How well do first-principles methods describe K4ZnP2 (R-3m)?

### Lattice constant a
| source | value | notes |
|---|---|---|
| r2SCAN | 5.631 Å | calculated |
| PBE | 5.674 Å | calculated |
| PBEsol | 5.58 Å | calculated |
| lab | 5.664 Å | single crystal, single-crystal X-ray diffraction |